{"compound": "CuAlO2", "space_group": "Pna21", "method": "MACE-MPA-0 (machine-learned potential)", "min. optical phonon freq. at Γ (imag. as negative) [cm^-1]": 36.23}
{"compound": "SnSi2Ge3", "space_group": "I-4m2, No. 119", "system": "-1% [001] uniaxial strain", "method": "r2SCAN-L", "V/N [Å³/atom]": 23.6}
{"compound": "ScCuSe2", "space_group": "P-421m, No. 113", "method": "GAM", "V/N [Å³/atom]": 21.8}
{"compound": "TaNbCu3Ag3", "space_group": "P4mm, No. 99", "method": "PET-OMAD-S (machine-learned potential)", "isotropic shear modulus μ (Hill approximation) [GPa]": 43.06, "Hill-averaged Young's modulus [GPa]": 118.2, "C11 [GPa]": 224.4, "C12 [GPa]": 95.36, "C13 [GPa]": 146.1, "C33 [GPa]": 165.4}
{"compound": "ordered Mg0.25Zn0.75S", "space_group": "P-43m, No. 215", "system": "-4.5% biaxial strain parallel to (001), zero out-of-plane strain", "method": "OFR2", "calculated energy gap [eV]": 2.88, "experiment": "Mg0.25Zn0.75S (alloy, P63mc): band gap 3.95 eV (film, 300 K, optical transmission)"}
{"compound": "LuSc2S4", "space_group": "C2/m", "method": "DFT (r2SCAN)", "min. optical phonon freq. at Γ (imag. as negative) [cm^-1]": 114.6}
{"compound": "AlB3Sb3As", "space_group": "Pm, No. 6", "method": "DFT-PBEsol", "DOS within ~0.4 eV of EF [states/eV per atom]": 0.131}
{"compound": "Ti2MoSb", "space_group": "P4/mmm", "method": "DFT-PBEsol", "electrical resistivity at 300 K [μΩ-cm]": 35.2}
{"compound": "NaKSeO4", "space_group": "I-4", "method": "hybrid DFT (HSE06)", "calculated energy gap [eV]": 5.85}
{"compound": "Ba2V2Se2OF2", "space_group": "I4/mmm", "method": "DFT-PBEsol", "remark": "not the ground state; doubtful: it relaxed to a cell whose proportions differ from the given one's by over 8%", "V/N [Å³/atom]": 17.8}
{"compound": "Tl3OCl", "space_group": "C2/m, No. 12", "method": "DFT (r2SCAN)", "remark": "doubtful: it includes the strain energy of another functional's geometry", "heat of formation [eV per atom]": -0.80}
{"compound": "Zn4CdS5", "space_group": "I-4m2", "method": "DFT-PBEsol", "V/N [Å³/atom]": 20.2}
{"compound": "SrSnBr6", "space_group": "Fm-3m, No. 225", "method": "DFT (r2SCAN)", "remark": "without LO-TO splitting", "top zone-centre optical mode [cm^-1]": 201}
{"compound": "TiWGe", "space_group": "P4/nmm", "method": "DFT-PBEsol", "V/N [Å³/atom]": 15.1}
{"compound": "TiSe2", "space_group": "Pbcn, No. 60", "system": "-2.4% biaxial strain parallel to (001), zero out-of-plane strain", "method": "DFT (r2SCAN)", "min. optical phonon freq. at Γ (imag. as negative) [cm^-1]": 74.72}
{"compound": "Mn5CoPt2", "space_group": "I4/mmm, No. 139", "method": "SevenNet-l3i5 (machine-learned potential)", "bulk modulus K [GPa]": 168}
{"compound": "BaBi2ZrO6", "space_group": "R-3, No. 148", "system": "under 4.5 GPa pressure", "method": "HSE06+BSE", "refractive index at λ = 589 nm from the Bethe–Salpeter equation": 2.393}
{"compound": "Sc2PtPd", "space_group": "P4/mmm, No. 123", "method": "PET-OMat-S (machine-learned potential)", "heat of formation [eV per atom]": -1.06}
{"compound": "Mn2As", "space_group": "P4/nmm, No. 129", "method": "mTASK", "net magnetization [μ_B/atom]": 2.81}
{"compound": "ordered Mg0.75Cd0.25S", "space_group": "P-43m, No. 215", "system": "-2.25% [001] uniaxial strain", "method": "DFT (r2SCAN)", "ρ_calc [g/cm³]": 2.811, "average nearest-neighbor distance [angstrom]": 2.458, "minimum distance from Mg to its nearest neighbors [angstrom]": 2.446, "longest center-to-vertex distance in the Mg coordination polyhedron [angstrom]": 2.446, "mean strain normal to the load axis [%]": 0.946}
{"compound": "CaMg3H4As4", "space_group": "P2", "method": "TM", "heat of formation [eV per atom]": -0.34}
{"compound": "AgMn2GaTe4", "space_group": "I-42m, No. 121", "method": "DFT (r2SCAN)", "average electron effective mass [mₑ]": 0.71}
{"compound": "CdGaSbTe", "space_group": "R3m, No. 160", "system": "+2.25% (0001) biaxial strain", "method": "DFT-PBEsol", "strain-induced change in total energy [meV atom⁻¹]": 7.821, "average in-plane stress (σxx + σyy)/2 (tensile > 0) [GPa]": 1.821}
{"compound": "Sc2SbAsO6", "space_group": "R3m", "system": "+0.8% biaxial strain in the (10-10) plane", "method": "DFT (LDA)", "V/N [Å³/atom]": 14.0}
{"compound": "PbCl4", "space_group": "C2/c", "system": "at 3 GPa", "method": "r2SCAN+D3(BJ)", "V/N [Å³/atom]": 25.3, "experiment": "PbCl4 (C2/c) at ambient pressure: volume 30.40 Å³/atom (150 K, diffraction)"}
{"compound": "Li3SbSeS3", "space_group": "Cm, No. 8", "method": "hybrid DFT (HSE06)", "heat of formation [eV per atom]": -0.93}
{"compound": "Mg3Zn4O7", "space_group": "R3m, No. 160", "method": "DFT (r2SCAN)", "heat of formation [eV per atom]": -2.14}
{"compound": "ScAgO2", "space_group": "P63/mmc, No. 194", "system": "+1% (0001) biaxial strain", "method": "DFT-PBEsol", "reciprocal of the direction-averaged inverse hole effective mass [mₑ]": 1.685, "strain-induced change in total energy [meV atom⁻¹]": 1.714, "average in-plane stress (σxx + σyy)/2 (tensile > 0) [GPa]": 2.265}
{"compound": "Ca2AlNbO6", "space_group": "I4/m", "method": "DFT (r2SCAN)", "remark": "without LO-TO splitting", "top zone-centre optical mode [cm^-1]": 859}
{"compound": "Ir2CuZn5", "space_group": "I4/mmm, No. 139", "system": "cell parameters taken from Ni2CuZn5", "method": "DFT (r2SCAN)", "average nearest-neighbor distance [angstrom]": 2.568, "mean bond length between the Ir site and its 12 nearest neighbours [angstrom]": 2.591}
{"compound": "CaPtN", "space_group": "P42/mmc, No. 131", "system": "+4.5% biaxial strain parallel to (110), zero out-of-plane strain", "method": "r2SCAN+SOC", "DOS within ~0.2 eV of EF [states/eV per atom]": 0.319, "strain-induced change in total energy [meV atom⁻¹]": 44.45, "average in-plane stress (σxx + σyy)/2 (tensile > 0) [GPa]": 8.538}
{"compound": "Ba2AuAs", "space_group": "R-3m, No. 166", "method": "BEEF-vdW", "vt (polycrystal) [km s⁻¹]": 1.493, "θD from elastic constants [K]": 144.5}